GGA-PBE predicts that HfZr₂C₃ (P-3m1, #164) has a theoretical band gap E_g of 0.00 eV.
HSE06@PBE gives a 2D form of AgBiCl₄ (+4% uniaxial strain along the shortest lattice vector) a theoretical band gap E_g of 2.92 eV.
LDA predicts that TaMoS₄ (Pm, #6) has a theoretical band gap E_g of 0.00 eV.
GGA-PBEsol predicts that γ-cuprous bromide (F-43m, #216) (+2% uniaxial deformation along [111]) has a theoretical band gap E_g of 0.40 eV. As measured, unstrained CuBr (zinc blende, F-43m) has a band gap of 3.07 eV (0 K, direct).
PBE0 gives GeSi₃O₈ (P2/m, #10) (uniaxial [100] strain of -3.6%, laterally clamped) a theoretical band gap E_g of 6.70 eV.
TPSS predicts that rocksalt lithium bromide (at 20 gigapascals) has a theoretical band gap E_g of 5.90 eV. Experiment gives LiBr (NaCl structure, Fm-3m) at ambient pressure a band gap of 7.6 eV.
LDA gives PbSiGe₂ (R3m, #160) a theoretical band gap E_g of 0.00 eV.
HSE06@PBE predicts that rutile stannic oxide has a theoretical band gap E_g of 2.47 eV. Experimentally, SnO2 (P42/mnm) has a band gap of 3.8 eV (rutile, powder, UV-vis-NIR diffuse reflectance).
GGA-PBE gives YTaO4 (P-4m2) a theoretical band gap E_g of 2.38 eV. In experiments on YTaO4 (phase not stated), the optical gap is 5.0 eV (luminescence excitation spectrum).
GW (G0W0@PBEsol) gives InAlAsSb (Pmm2, #25) ((100) in-plane biaxial strain of -0.75%) a theoretical band gap E_g of 0.59 eV.
HSE06 predicts that Co₄SiGe₃ (R3, #146) has a theoretical band gap E_g of 0.00 eV.
LDA gives IrCo₃ (P-6m2, #187) ((0001) in-plane biaxial strain of +2%) a theoretical band gap E_g of 0.00 eV.
BLYP predicts that PtPdSi₂ (Pmn2₁, #31) has a theoretical band gap E_g of 0.00 eV.
HSE06 gives shandite Co₃InSnS₂ a theoretical band gap E_g of 0.93 eV.
HSE06@PBE predicts that CuAu-ordered GaAlAs₂ (+1.5% uniaxial deformation along [100]) has a theoretical band gap E_g of 1.71 eV.
GGA-PBE gives Ba₂TiSnO₆ (Pmm2, #25) (+0.5% uniaxial deformation along [001]) a theoretical band gap E_g of 1.79 eV.
vdW-DF2 predicts that PdPt₂ (Immm, #71) has a theoretical band gap E_g of 0.00 eV.
GW (G0W0@LDA) predicts that β-silicon carbide (uniaxial [001] strain of -1.5%, laterally clamped) has a theoretical band gap E_g of 2.10 eV. Experimentally, unstrained SiC (3C, F-43m) has a band gap of 2.36 eV (298 K).
PBE+D3(BJ) gives SrCaCd₄Bi₄ (P2/m, #10) ((001) in-plane biaxial strain of +3%, no out-of-plane cell relaxation) a theoretical band gap E_g of 0.00 eV.
r2SCAN+rVV10 predicts that SnSiTe (P4/nmm, #129) has a theoretical band gap E_g of 0.00 eV.
B3LYP predicts that rocksalt scandium mononitride (Fm-3m, #225) ((001) in-plane biaxial strain of -3%) has a theoretical band gap E_g of 1.24 eV. As measured, unstrained ScN (Fm-3m) has a band gap of 0.9 eV.
PBE+SOC gives a sheet of SnSb2Te4 (+1.6% biaxial strain in its plane) a theoretical band gap E_g of 0.34 eV.
HSE06@PBE predicts that Ga2S2Te (I41md) has a theoretical band gap E_g of 2.86 eV.
RPBE predicts that HgMnS2 (Cm) (-2.4% biaxial strain in the (001) plane) has a theoretical band gap E_g of 0.86 eV.